DFT results

Task: estimate the MACE-MPA-0 (machine-learned potential) result for a (001)-oriented surface of fcc Cu (5.4 Å film).
Answer: surface energy per unit area 1.41 J/m^2
In experiments on Cu (Fm-3m), the mean surface energy is 1.725 J/m² (crystal-vapor).

Q: What does PBEsol give for hcp Al in P63/mmc?
A: The V/N is 16.3 Å³ per atom.
In the lab, Al (Fm-3m) shows a volume of 16.60 Å³/atom (diffraction).

Task: estimate the PBEsol+D3 result for Ga substituting for Al (site 1 of 2) in CdAl2S4 in I-4 (1 in 10) (remark: doubtful: it includes the strain energy of another functional's geometry).
Answer: energy of substitution 0.97 eV

Q: What does PBE give for a neutral Ga vacancy (site 1 of 3) in InGa3AlN5 in Cm (30-atom cell)?
A: The cell spin magnetic moment is 3.001 μB and the maximum local spin moment is 0.432 μB.